r²SCAN predicts that monoclinic HfTaNbC₃ in No. 12 has a net spin moment of 0.00 μ_B/atom.
r²SCAN predicts that Zr13N15 in C2/m has a formation energy per atom of -1.88 eV atom⁻¹.
r2SCAN+rVV10 gives trigonal InRh₁₂Sb₁₀Se₁₃ in No. 143 a volume of 19.7 Å³ per atom.
HSE predicts that trigonal CaPtTeO₆ in No. 149 has a calculated E_g^dir of 4.29 eV.
r2SCAN+rVV10 predicts that orthorhombic In₆Al₆SbAs₁₁ in No. 17 has a signed distance to the hull of all other phases (positive above) of 19 meV per atom.
r²SCAN gives the (100) surface of BiAlO3 in Pcca an adsorption energy (E_ads) of H₂O of -0.89 eV.
r²SCAN predicts that the (001) surface of orthorhombic CsTa₁₃GaBi₄ in No. 47 (remark: on (001), next to Cs and Ta) has a dissociative chemisorption energy of H₂ with fragments on neighbouring sites at the r²SCAN level of 1.72 eV.
r2SCAN+rVV10 gives the (010) surface of orthorhombic In(OH)₂F in No. 31 an E_vac − E_VBM (semilocal DFT) of 7.39 eV and a semilocal EA of 3.66 eV.
G0W0 with the Bethe-Salpeter equation (from r2SCAN) predicts that trigonal MgSb₂O₆ in No. 150 has a lowest direct excitonic transition energy from G₀W₀ and the Bethe–Salpeter equation of 4.54 eV and a calculated binding energy of the exciton associated with the optical gap of 0.35 eV.
Experimentally, MnCoNiGa (F-43m) has a saturation moment per atom of 1.117 μB (5 K, SQUID magnetometry). r²SCAN gives cubic MnCoNiGa in No. 216 a max. atomic moment of 3.38 μB, a magnetisation μ_0M of 1.25 T, a Fermi-level spin polarization magnitude of 66 % and a magnetic energy difference ΔE = E_other − E_FM (lowest-energy other order) of 134 meV per magnetic atom.
QSGW with the vertex gives BaSrO2 in R-3m a fundamental gap from vertex-corrected quasiparticle self-consistent GW of 5.55 eV and a minimum direct band gap from QSGW with vertex corrections of 5.55 eV.
r²SCAN predicts that a dilute Cu dopant in rhombohedral HfTaB₂C in No. 166 has an enthalpy of solution of Cu of 1.39 eV, a Cu dissolution enthalpy under solute-saturated conditions of 1.39 eV, a Cu solute misfit volume ΔV of 8.4 Å³ and an enthalpy of solution at saturation relative to that from the pure element of 0.00 eV.
r2SCAN+D4 gives trigonal GeSb₂O₆ in No. 149 a calculated density of 6.21 g cm⁻³ and a signed distance to the hull of all other phases (positive above) of 98 meV per atom.
r²SCAN gives rhombohedral Zn₃BeS₄ in No. 160 an elastic shear modulus of 40 GPa and an elastic modulus of 102 GPa.
Experimentally, Sm2O3 (Ia-3) has a density of 7.255 g/cm³ (cubic). GGA-PBEsol gives Sm2O3 in Ia-3 a calculated density of 7.22 g cm⁻³ and a signed distance to the hull of all other phases (positive above) of -429 meV per atom.
G0W0 with spin-orbit coupling predicts that rhombohedral Cs₂Sr₂Te₃ in No. 166 has a calculated bandgap energy of 2.84 eV.
r2SCAN+rVV10 predicts that tetragonal NaHfTa₄Bi in No. 129 has a formation energy per atom of -0.06 eV atom⁻¹.
r²SCAN gives a neutral In monovacancy in hexagonal Sr₃InN₃ in No. 176 (remark: unsure) a vacancy-induced change in total magnetic moment of 0.00 μB.
r²SCAN predicts that hexagonal SrCo₂Al₉ in No. 191 has a volume of 17.3 Å³ per atom.
r²SCAN gives the (111) surface of orthorhombic NbPt in No. 59 a surface formation energy of 2.30 J/m^2.
r²SCAN predicts that Ag5Nb8O24 in P1 has a volume of 12.7 Å³ per atom.
r²SCAN predicts that Ca5Y4Ge10 in Amm2 has a formation energy per atom of -0.79 eV atom⁻¹.
HSE06+D3 gives rhombohedral CaIn(OH)S₂ in No. 166 a net spin moment of 0.00 μ_B/atom.
r²SCAN predicts that orthorhombic Ti₂ZnN in No. 63 has an elastic shear modulus of 111 GPa and an elastic modulus of 273 GPa.